crystal, symmetry, system, experiment, method, formation energy from the elements [eV per atom]
V6Si5, Ibam, -, formation enthalpy = -557 kJ/mol (give or take 0.021), GGA-PBEsol, -0.61
SrAs2O6, "P-31m, #162", -, -, r²SCAN+rVV10, -2.00
TaTi4C5, "I4/m, #87", -, -, r²SCAN, -0.97
Sn2Nb3TiC2, "P3m1, #156", -, -, r²SCAN, -0.56
Ir3AsSe7, R3, -, -, r²SCAN+rVV10, -0.46
Na2CO3, C2/m, -, formation enthalpy = -1130.7 kJ/mol (298.15 K), r²SCAN, -1.88
AsTeSe4, "C2/m, #12", -, -, optB86b-vdW, -0.01
Cu2RbI3, "Pnma, #62", -, -, r²SCAN, -0.71
V3SiN, "Cmcm, #63", -, -, r²SCAN, -0.90
Cr2V2C3, "C2/m, #12", -, -, r²SCAN, -0.31
ordered ScSe0.2S0.8, "R-3m, #166", -, -, GGA-PBEsol, -1.95
AlFe8Ta2Ti, "R3m, #160", -, -, r²SCAN, -0.15
InBiO4, "Cmmm, #65", -, -, r²SCAN+rVV10, -1.37
cinnabar CdTe, P3121, -, "CdTe (F-43m): formation enthalpy = -101 kJ/mol, or -0.523 eV per atom (at 298 K, by metal solution calorimetry)", HSE06+D3, -0.41
Zr4MoC5, R3m, no spin, -, r²SCAN, -0.79
ordered In0.75Al0.25P, "P-43m, #215", -, -, r²SCAN, -0.46